| Compound | Symmetry | Case | Method | Theoretical bandgap [eV] | experiment |
|---|---|---|---|---|---|
| cubic indium disilicate (In2Si2O7) | Fd-3m, No. 227 | - | HSE06 | 3.71 | - |
| monoclinic MgSrTe2 | P2_1/c, No. 14 | - | r²SCAN+rVV10 | 2.43 | - |
| Na3AlO3 | C2/m | - | r²SCAN | 3.56 | - |
| triclinic Cd3Na14Sb4O20 | P1, No. 1 | - | HSE06 | 3.49 | - |
| cubic ZrRaO3 | Pm-3m, No. 221 | - | HSE06 | 4.68 | - |
| trigonal Zr2In2Sc2N3 | P-3m1, No. 164 | no spin | r²SCAN | 0.00 | - |
| triclinic Ti11PbK12S30 | P1, No. 1 | - | r²SCANh | 1.80 | - |
| CdSe2 | Pnnm | - | G0W0 with spin-orbit coupling | 0.97 | - |
| perovskite BaZrS3 | Pnma | - | HSE06 | 1.80 | band gap 1.81 eV (distorted perovskite, ceramic, 300 K, photoluminescence) |
| trigonal Al35EuON35 | P3m1, No. 156 | - | PBE0 | 2.93 | - |
| HfTaNbC3 | C2/c | - | r²SCAN | 0.00 | - |
| orthorhombic ordered Ga0.5Al0.5As | Pna2_1, No. 33 | - | HSE06 | 1.98 | - |